Simulation summary

crystal, symmetry, system, method, remark, result, measured
La2CuIn7, P4mm, "Pd substituting for Cu, 1 in 4", GGA-PBEsol, -, DOS within ~0.4 eV of E_F 0.417 states/eV per atom, -
Ca3Pd9B2Ge, P-3m1, "Al substituting for B, 1 in 4", r²SCAN, -, DOS within ~0.4 eV of E_F 0.317 states/eV per atom, -
C1 Mo1 N4 Nb4, P3m1, "neutral vacancy on the Nb sublattice (site 4 of 4), 40-atom simulation cell, with respect to the elemental phases", PET-OMat-S (machine-learned potential), -, formation energy E_f 2.96 eV, -
Cd2 Hg1 Mg3 S6, Cm, "Cu on the Cd site (site 2 of 2), 1/6 substitution", GGA-PBEsol, -, substitution energy E_sub 1.68 eV, -
Ir1 Pd1 Rh1 (10-10) surface, P-3m1, 7.0 Å thick film, r²SCAN, -, WF 5.07 eV, -
Co1 Ge1 Hf1, Pnma, -, HSE, doubtful: it includes the strain energy of another functional's geometry, formation energy -0.51 eV/atom, -
Co1 Ni2 Ru1 (11-20) surface, P-6m2, 7.6 Å thick film, r²SCAN, doubtful, WF 4.21 eV, -
C1 N1 Ta2, Cmc21, "B on the N site, 1/8 substitution", r²SCAN, -, a-axis lattice constant 5.737 Å; unit cell dimension b 6.007 Å; lattice parameter c 5.211 Å; mean dopant–neighbour distance over the 6 closest atoms 2.274 Å; relative variation of the volume per atom 1.169 %, -
Hf1 Mo2 N3 (10-10) surface, P6322, 13.0 Å thick film, HISS, -, DOS within ~0.2 eV of E_F 0.218 states/eV per atom, -
ScAuZnIn, F-43m, "Cu substituting for Zn, 1 in 8", r²SCAN+SOC, -, DOS within ~0.4 eV of E_F 0.297 states/eV per atom, -
Pb2 S1 Se1, P4mm, "Au on the Pb site (next to 4 S and 2 Se), 6.25% Au doping", TM, -, calculated width of the largest electronic gap close to E_F 0.518 eV; calculated HOMO-LUMO gap 0.000 eV, "undoped PbS0.5Se0.5 (alloy, Fm-3m): band gap 0.33 eV (300 K)"
Cu1 Ir1 S2 (11-20) surface, R-3m, 3.6 Å thick film, PET-OMat-S (machine-learned potential), -, E_surf 0.72 J m⁻², -
MnGaGe, P4/nmm, "Ni substituting for Ge, 1 in 8", PBEsol+DMFT, -, largest screened d-shell local moment in the paramagnetic phase 2.109 Bohr magnetons; instantaneous d-shell moment (maximum over sites) 2.685 Bohr magnetons, -
Al2 Ga1 P2 Sb1, I-4m2, -, r²SCAN+SOC, -, calculated electronic band gap 1.16 eV, -
Mo3 Ni2 O8, P63mc, "Nb on the Mo site, 1/6 substitution", PBEsol+SOC, -, largest local spin magnetic moment μ_spin 1.438 Bohr magnetons; magnitude of the largest atomic orbital magnetic moment 0.270 Bohr magnetons, -
CdSnZnO3, P21/m, "neutral Zn-on-Cd antisite, 24-atom cell", r²SCAN+D3(BJ), -, "avg. 1NN radial relaxation around the defect (+ outward, − inward) -0.212 Å; largest atomic shift in the host crystal 0.262 Å", -
Ga3Al4As2Sb5, P1, "Sn substituting for Al (site 3 of 4), 1 in 8", GGA-PBEsol, doubtful, substitution energy E_sub 0.92 eV, -
Gd1 O1 P1 Zn1, R-3m, -, PBEsol+SOC, -, largest local spin magnetic moment μ_spin 6.720 Bohr magnetons; magnitude of the largest atomic orbital magnetic moment 0.027 Bohr magnetons, -
wurtzite cadmium telluride, P63mc, "neutral Te on the Cd site, 36 atoms per supercell", r²SCAN, -, "avg. 1NN radial relaxation around the defect (+ outward, − inward) 0.203 Å; largest atomic shift in the host crystal 0.287 Å", -
Ba1 Sb3, C2/m, -, r²SCAN, -, a-axis lattice constant 10.92 Å; unit cell dimension b 8.648 Å; lattice parameter c 6.567 Å, -
Co3Cu3Al8, P-1, "neutral Cu-on-Al antisite (site 1 of 4), 28-atom cell, from the pure elements", MACE-MPA-0 (machine-learned potential), -, formation energy E_f 0.96 eV, -
O8 Sr6 Ti1, Fm-3m, -, rigid-ion Morse (force field), -, bulk modulus K 74 GPa, -
Al1 Pd2 (001) surface, Pnma, 3.9 Å thick film, HSE03, doubtful: it includes the strain energy of another functional's geometry, E_surf 1.71 J m⁻², -
Cs1 H1 Se1, P21/m, -, MACE-MPA-0 (machine-learned potential), -, formation energy -0.76 eV/atom, "Cs1 H1 Se1 (Pm-3m): formation enthalpy -36.7 kcal/mol, or -0.53 eV/atom (298 K)"